Simulation summary

Task: estimate the HSE06 result for Ba2CoOsO6 (space group P4/mmm, No. 123) (ordered P4/mmm structure with 33% unlike-atom pairs).
Answer: magnetization M 0.48 Bohr magnetons per atom

Q: What does r2SCAN give for MnFe3Si4 (space group R3, No. 146)?
A: The magnetization M is 0.64 Bohr magnetons per atom.

Task: estimate the PBEsol result for Nb3Mn2Ag (space group P4/mmm, No. 123).
Answer: elastic constant C33 263.4 GPa, elastic constant C44 74.97 GPa, Poisson's ratio (Voigt–Reuss–Hill average) 0.331, longitudinal wave velocity of the polycrystalline aggregate 5.643 km s⁻¹, isotropic aggregate VS 2.839 km s⁻¹ and Debye temperature from elastic wave velocities 383.6 K

Task: estimate the PBEsol result for GdO2 (space group C2/m, No. 12).
Answer: V/N 13.2 Å^3/atom

Q: What does r2SCAN give for CrMnPt4Al2 (space group P4/mmm, No. 123) (in the CrMnRh4Al2 lattice)?
A: The DOS near EF (about ±0.2 eV) is 0.534 states/eV per atom, the spin polarization near EF is 7.06 %, the max. atomic spin moment ms is 3.960 μB and the orbital magnetic moment of the most magnetic element is 0.023 μB.

Task: estimate the PBEsol+D3 result for In2GaAlN4 (space group Imm2, No. 44) ((001) plane strained biaxially by +2%).
Answer: directionally averaged hole effective mass (harmonic mean) 0.697 m₀

Task: estimate the r²SCAN+D3(BJ) result for VMo3S7Se (space group Cm, No. 8).
Answer: lattice constant a 25.07 angstrom, cell parameter along the b axis 3.187 angstrom, c-axis lattice parameter 5.525 angstrom, ρ_calc 4.952 g/cm3, average nearest-neighbour interatomic distance 2.386 angstrom and cell angle beta (conventional cell) 102.6 °

Q: What does MS0 give for VSn2S3Te2Se (space group Cm, No. 8)?
A: The spin polarization near EF is 22.80 % and the max. atomic spin moment ms is 1.520 μB.

Task: estimate the N12 result for C2H4N2NiS4 (space group P2_1/c, No. 14) (remark: doubtful).
Answer: effective mass of electrons 5.59 m₀

Q: What does r2SCAN give for NiSn (space group C2/m, No. 12)?
A: The Debye temperature from elastic wave velocities is 342.9 K.

Q: What does PBEsol give for Co5Pt4Ni (space group P3m1, No. 156)?
A: The ρ_calc is 14.91 g/cm3, the average nearest-neighbour interatomic distance is 2.513 angstrom, the lattice constant a is 2.641 angstrom, the c-axis lattice parameter is 20.90 angstrom and the Pt-site bond length averaged over the 12 nearest neighbours is 2.667 angstrom.

Task: estimate the EAM (force field) result for CoPt4Ni8 (space group C2/m).
Answer: V/N 11.8 Å^3/atom

Q: What does r²SCAN+SOC give for Ti2Nb7 (space group C2/m, No. 12) (P = 2 GPa)?
A: The DOS near EF (about ±0.2 eV) is 1.450 states/eV per atom.

When LiLa2RuO6 (P21/c) is measured, a = 5.556, b = 5.598 Å (powder, 300 K, neutron diffraction, on the paper's own axes).
Q: What does r2SCAN give for LiLa2RuO6 (space group P21/c) (+1% uniaxial strain along [100])?
A: The lattice constant a is 5.600 angstrom, the cell parameter along the b axis is 5.622 angstrom, the c-axis lattice parameter is 9.612 angstrom, the ρ_calc is 6.503 g/cm3, the average nearest-neighbour interatomic distance is 2.057 angstrom and the shortest Ru–X distance (X in the first shell) is 1.952 angstrom.

Task: estimate the PBEsol result for BaSrCo4P8 (space group P4/mmm, No. 123) ((001) plane strained biaxially by +3%, remaining dimensions unchanged) (remark: doubtful).
Answer: E_strain 23.54 meV per atom

Task: estimate the HSE06 result for HfTi4N5 (space group I4/mmm) (+0.75% uniaxial strain along [110]).
Answer: V/N 9.9 Å^3/atom

Task: estimate the optB88-vdW result for CdHg2ZnS4 (space group P1, No. 1) (remark: doubtful: it includes the strain energy of another functional's geometry).
Answer: configurational energy (I-42m ordering taken as zero) 5.822 meV per atom

Task: estimate the PET-OMat-S (machine-learned potential) result for Cu6MgGe (space group Amm2, No. 38).
Answer: G_Hill 31.82 GPa, polycrystalline Young's modulus (Hill) 87.29 GPa, highest phonon frequency at q = 0 for the cell used in the calculation 311.6 1/cm, configurational energy (P4/mmm ordering taken as zero) 2.519 meV per atom, Poisson's ratio (Voigt–Reuss–Hill average) 0.371 and longitudinal wave velocity of the polycrystalline aggregate 4.512 km s⁻¹

Q: What does DD-RSH-CAM give for Sc2S2Te (space group Immm, No. 71) ((001) plane strained biaxially by +3%)?
A: The computed min. direct gap is 2.231 eV.

Task: estimate the PET-OMat-S (machine-learned potential) result for NiAg6 (space group R-3m, No. 166).
Answer: lowest zone-center optical phonon frequency (negative if imaginary) 59.95 1/cm

Q: What does WC give for La2Ni2SnSiC2 (space group P4mm)?
A: The V/N is 17.4 Å^3/atom.

Task: estimate the PBEsol result for MgCu2SiSSe3 (space group P1) (P1 order with 50% unlike pairs).
Answer: effective mass of electrons 0.13 m₀

In the lab, SrCl2 (Fm-3m) shows a volume of 28.23 Å³/atom (diffraction).
Task: estimate the LDA result for strontium chloride (space group P-3m1, No. 164).
Answer: V/N 29.0 Å^3/atom

Task: estimate the PET-OMat-S (machine-learned potential) result for In6AsSb5 (space group Pmm2, No. 25).
Answer: lowest zone-center optical phonon frequency (negative if imaginary) 29.11 1/cm

Task: estimate the r2SCAN result for Tl2FeSe2 (space group Ibam, No. 72) (in the K2FeSe2 lattice).
Answer: average nearest-neighbour interatomic distance 2.802 angstrom and Tl-site bond length averaged over the 10 nearest neighbours 3.515 angstrom

Q: What does HSEsol give for MgGeF6 (space group P-31c)?
A: The computed bandgap energy is 8.38 eV.

Q: What does HSE06 give for Y3FeAl5 (space group P-62m, No. 189) (remark: not the ground state)?
A: The computed bandgap energy is 0.00 eV.

Q: What does PBEsol give for MoCu3Co2 (space group P-6m2, No. 187) (in the MoRu3Co2 lattice)?
A: The DOS near EF (about ±0.2 eV) is 1.010 states/eV per atom, the spin polarization near EF is -49.01 % and the max. atomic spin moment ms is 1.718 μB.

Task: estimate the r2SCAN result for TiMoTaC3 (space group P3m1, No. 156).
Answer: lattice constant a 3.105 angstrom, c-axis lattice parameter 7.593 angstrom, ρ_calc 9.449 g/cm3, average nearest-neighbour interatomic distance 2.187 angstrom, shortest Ti–X distance (X in the first shell) 2.164 angstrom and maximum distance from Ti to its first-shell neighbors 2.204 angstrom

Q: What does CHGNet 0.3.0 (machine-learned potential) give for Co7Ni2Cu (space group P3m1, No. 156) (-2.4% strain applied along the [0001] axis)?
A: The E_strain is 3.797 meV per atom and the uniaxial stress (tension positive) is -4.825 GPa.

Task: estimate the HSE06+D3 result for carbon diselenide (space group P4_2/mnm, No. 136) (strained +1.5% in shear between [110] and [001]) (remark: doubtful).
Answer: directionally averaged hole effective mass (harmonic mean) 0.940 m₀

Task: estimate the HSE06 result for Mn5Fe2Co7 (space group P4/mmm, No. 123) (remark: doubtful: the cell isn't fully relaxed).
Answer: magnetization M 2.60 Bohr magnetons per atom